With HSE06, we obtain for tetragonal perovskite rubidium calcium trifluoride a theoretical least direct gap of 8.67 eV, a density of 3.40 g/cm³ and an energy above competing phases of -11 meV/atom. In experiments on RbCaF3 (Pm-3m), the band gap is 10.9 eV. In experiments on RbCaF3 (cubic perovskite, Pm-3m), the density is 3.429 g/cm³ (298 K, X-ray density).

With r2SCAN, we obtain for WOBr3 in P42/mnm a volume of 26.5 Å³/atom.

Calculations on ZnWO<sub>4</sub>·H<sub>2</sub>O in P-1 (window: 700 1400) with PBEsol yield a strongest Raman line between 700 and 1400 cm⁻¹ of 969 cm⁻¹, a scattering efficiency of the strongest Raman line between 700 and 1400 cm⁻¹ of 322.9 10⁻⁹ per cm and steradian, a scattering efficiency of all the Raman lines between 700 and 1400 cm⁻¹, longitudinal ones aside of 493.2 10⁻⁹ per cm and steradian, a share of the strongest Raman line between 700 and 1400 cm⁻¹ in the spectrum's area of 28 % and a highest vibration at Γ, without the longitudinal shift of 3420 cm⁻¹.

Calculations on lithium aluminum hexafluoride in Fm-3m with r²SCAN+rVV10 yield an energy of formation of -3.33 eV/atom. Measurements on Li3AlF6 (C2/c) find a formation enthalpy of -3384 kJ/mol (298 K, NIST-JANAF thermochemical tables).